Simulation summary

r2SCAN predicts that aluminum indium antimonide (AlIn5Sb6) (P31m, trigonal) has a lattice parameter a of 7.926 Å, a unit-cell parameter c of 7.536 Å, a calculated density of 5.393 g cm⁻³ and an average nearest-neighbor distance of 2.768 Å. r²SCAN0 predicts that cesium potassium sodium antimonide (CsKNaSb) (P-3m1, trigonal) has a calculated Eg (direct) of 1.848 eV. r²SCAN+rVV10 gives ordered MgSnSe1.5Te0.5 (Amm2, orthorhombic) a mean density of states in a window of roughly ±0.2 eV centred on EF of 0.014 states/eV per atom. PET-OMat-S (machine-learned potential) predicts that ordered MgS0.25Se0.75 (Amm2, orthorhombic) has a volume of 26.0 Å^3/atom. EAM (force field) predicts that intermetallic ZrPt2Cu (I4/mmm, tetragonal) (remark: doubtful: it relaxed to a cell whose proportions differ from the given one's by over 8%) has a lowest zone-center optical phonon frequency (negative if imaginary) of 95.12 cm-1. optB88-vdW predicts that barium zirconium titanium oxide (Ba3ZrTi2O9) (Pmm2, orthorhombic) (at 3 GPa) (remark: doubtful) has a harmonic average of the effective mass of holes over crystal directions of 1.240 m_e. LDA gives intermetallic MnIr3Al2 (P-3m1, trigonal) a volume of 13.1 Å^3/atom. HSE06+D3(BJ) predicts that C7H10NO5P (P-1, triclinic) has a calculated energy band gap of 4.64 eV. PET-MAD-S 1.6 (machine-learned potential) predicts that intermetallic CoNb6 (I4/mmm, tetragonal) (-0.75% uniaxial deformation along [001]) has a strain energy of 0.478 meV/atom and a stress along the uniaxial loading direction (positive for tension) of -1.150 GPa. GW (G0W0 from HSE06) predicts that yttrium niobate (YNbO4) (P-4m2, tetragonal) has a calculated Eg (direct) of 3.638 eV. In the lab, YNbO4 (C2/c) shows an optical gap of 4.4 eV (at an unstated temperature, from Tauc plots of transmittance, on a single crystal). HSEsol+SOC gives rocksalt gallium arsenide (Fm-3m, cubic) a calculated energy band gap of 0.00 eV. When GaAs (phase not stated) is measured, the band gap is 1.43 eV (near room temperature). PBEsol+SOC predicts that barium copper silicide (BaCu3Si) (P4/nmm, tetragonal) has a mean density of states in a window of roughly ±0.2 eV centred on EF of 0.525 states/eV per atom. SevenNet-l3i5 (machine-learned potential) gives Zr2Hf2C3N (R-3m) an E_form of -1.18 eV atom⁻¹. r²SCAN+rVV10 predicts that MgCeNi2P2 (P-3m1) has a calculated energy band gap of 0.00 eV. LDA gives stannite Cu2CdSiTe4 ((100) plane strained biaxially by -4.5%, remaining dimensions unchanged) a strain energy of 49.63 meV/atom and a mean biaxial stress (tension positive) of -7.210 GPa. PBEsol predicts that ScInO3 (P63/mmc) has an E_form of -2.59 eV atom⁻¹. DSH predicts that Sr2SiS4 (Ama2, orthorhombic) has a calculated energy band gap of 5.17 eV. When Sr2SiS4 (P21/m) is measured, the optical gap is 4.35 eV (roughly, the onset of absorption, at an unstated temperature, by diffuse reflectance, on a powder). BEEF-vdW gives hafnium cobalt germanide (HfCoGe) (Pnma, orthorhombic) (+1% uniaxial deformation along [010]) a volume of 15.3 Å^3/atom. PBEsol predicts that CdZnSnO4 (Pmma) has a lowest zone-center optical phonon frequency (negative if imaginary) of 43.65 cm-1. BLYP predicts that In2GeO2 (I4/mmm, tetragonal) has a mean density of states in a window of roughly ±0.2 eV centred on EF of 0.487 states/eV per atom. PBEsol+U predicts that sodium gold iodide (NaAuI6) (P-1, triclinic) has a calculated energy band gap of 0.83 eV. rMS-RPBEl gives indium manganese vanadium fluoride (InMnVF6) (P312, trigonal) (-3.6% uniaxial deformation along [11-20]) a magnetic moment of 0.78 μB/atom. PBEsol gives digallium pentatelluride (Ga2Te5) (I4/m, tetragonal) a harmonic average of the effective mass of holes over crystal directions of 0.297 m_e. PET-OMat-S (machine-learned potential) predicts that terbium manganese antimonide (TbMnSb2) (P4/nmm, tetragonal) (+1.2% biaxial strain parallel to (001)) has a volume of 24.3 Å^3/atom.